DFT results

When SnSi2O6 (#5) (biaxial ε∥ = +1.6%, (001) plane) is calculated with DFT-PBEsol (remark: doubtful), the hole mass (harmonic mean over directions) is 2.946 m_e. Experiment gives Mg0.5Zn0.5O (alloy, P63mc) a band gap of 4.5 eV (film). We ran DFT (r2SCAN) on ordered Mg0.5Zn0.5O (#187) and found that its calculated band gap is 1.8 eV. We ran DFT-PBE on a sheet of TaAsBr (remark: doubtful) and found that its work function is 3.8 eV. Experimentally, unstrained Cu3SbS4 (I-42m) has a volume of 19.55 Å³/atom (diffraction). When famatinite Cu3SbS4 (#121) (biaxial ε∥ = -1%, (001) plane) is calculated with PET-OMAD-S (machine-learned potential), the volume is 19 Å³/atom. In the lab, FePt3 (Pm-3m) shows a volume of 14.42 Å³/atom (diffraction). We ran DFT-PBEsol on L12 FePt3 (#221) (remark: not the ground state) and found that its volume is 14 Å³/atom. When spinel V3O4 is calculated with MACE-MPA-0 (machine-learned potential), the volume is 12 Å³/atom. We ran Stillinger-Weber (force field) on Cd4SeTe3 (Pmm2) (-3% biaxial strain in the (100) plane) and found that its energy relative to the unstrained cell is 15.10 meV/atom and its mean in-plane stress, positive in tension is -2.535 GPa. When CsRbPtI6 (F-43m) (-2.4% biaxial strain in the (111) plane) is calculated with DFT (LDA), the calculated smallest direct gap is 0.296 eV. When InAg (#187) (+2.25% uniaxial strain parallel to [11-20]) is calculated with DFT-PBE, the volume is 22 Å³/atom. We ran DFT (r2SCAN) on PtCu (#123) (+1.5% shear, axes [100] and [001]) and found that its mean distance to the nearest neighbour is 2.564 Å, its shortest distance from Pt to its first shell of neighbours is 2.618 Å and its longest distance from Pt to its first shell of neighbours is 2.838 Å. We ran DFT-PBEsol on TaSbO5 (I4mm) and found that its mean electron effective mass is 0.92 m_e. We ran DFT (r2SCAN) on titanium orthosilicate (#65) and found that its mean electron effective mass is 0.91 m_e. When SiNi3 (#221) is calculated with r2SCAN+rVV10 (remark: doubtful), the density of states within about 0.2 eV of the Fermi level is 0.463 states/eV per atom. When Ga2Ni2BaO7 (#15) is calculated with DFT (r2SCAN), the largest spin moment on one atom is 1.850 μB. When NiAs-type SnCu (#194) is calculated with WC, the density of states at the Fermi level is 0.324 states/eV per atom and the mean Fermi velocity is 11.61 10⁵ m/s. When Nb4KO5F (#123) (+5.4% shear, axes [100] and [001]) is calculated with DFT-PBEsol, the density of states within about 0.4 eV of the Fermi level is 0.240 states/eV per atom, the energy relative to the unstrained cell is 6.598 meV/atom and the shear stress is 3.035 GPa. When beta-germanium nitride (+2.4% uniaxial strain parallel to [1-100]) is calculated with MACE-MPA-0+D3(BJ) (machine-learned potential), the energy relative to the unstrained cell is 3.628 meV/atom and the uniaxial stress, positive in tension is 4.251 GPa. We ran SevenNet-0 (machine-learned potential) on Al3NiRhCo (#156) and found that its shear modulus (Hill average) is 40.76 GPa, its Young's modulus (Hill average) is 113.1 GPa, its elastic constant C11 is 249.1 GPa, its elastic constant C12 is 138.1 GPa, its elastic constant C13 is 121.2 GPa and its elastic constant C33 is 251.0 GPa. When ordered Cd0.2Zn0.8Te (#160) is calculated with SevenNet-l3i5+D3(BJ) (machine-learned potential), the elastic constant C44 is 14.23 GPa. When Al2Te3 (wurtzite, P63mc) at ambient pressure is measured, the optical gap is 2.2 eV (300 K). When aluminum telluride (#169) (pressurized to 2 GPa) is calculated with HSE06@PBE, the calculated smallest direct gap is 2.002 eV. When ZrAl2 (Fddd) is calculated with DFT-PBEsol, the volume is 19 Å³/atom. When a two-dimensional crystal of antimony phosphide is calculated with DFT (LDA), the formation energy is 0.2 eV/atom. We ran vdW-DF on Mo2SSe3 (P3m1) and found that its volume is 22 Å³/atom. We ran DFT-PBEsol on ordered PbZr0.5Ti0.5O3 (#107) (biaxial ε∥ = -0.75%, (001) plane) (remark: without LO-TO splitting) and found that its highest zone-center phonon frequency is 806 cm-1. We ran DFT-PBE on a sheet of SnS2 and found that its mean in-plane Young's modulus of the sheet is 65.84 N/m. We ran DFT-PBEsol on Pb2HfTiO6 (P4/mmm) and found that its formation energy is -2.4 eV/atom. Experimentally, unstrained TiO2 (phase not stated) has a band gap of 3.05 eV (at T above 800 K). We ran hybrid DFT (HSE06) on titanium dioxide (#29) (keeping the HfO2 lattice) and found that its calculated band gap is 3.3 eV. We ran DFT (LDA) on AlCu6Ir (#166) (biaxial ε∥ = -3%, (0001) plane) and found that its volume is 11 Å³/atom. We ran DFT-PBE on cubic perovskite YAlO3 (Pm-3m) and found that its hole mass (harmonic mean over directions) is 0.739 m_e. When NbZr2CN2 (#8) (56% unlike-species pairs, Cm ordering) is calculated with DFT-PBEsol, the density of states within about 0.4 eV of the Fermi level is 0.454 states/eV per atom and the energy relative to the Pm order is -6.514 meV/atom. We ran PET-OMat-S+D3(BJ) (machine-learned potential) on Ba3Ti2ZrO9 (Cmmm) (-1.6% biaxial strain in the (001) plane) and found that its energy relative to the unstrained cell is 7.560 meV/atom and its mean in-plane stress, positive in tension is -5.782 GPa. When γ-titanium monohydride (#131) (biaxial ε∥ = +3%, (001) plane) is calculated with DFT (r2SCAN), the density of states within about 0.2 eV of the Fermi level is 0.528 states/eV per atom and the mean Fermi velocity is 2.803 10⁵ m/s.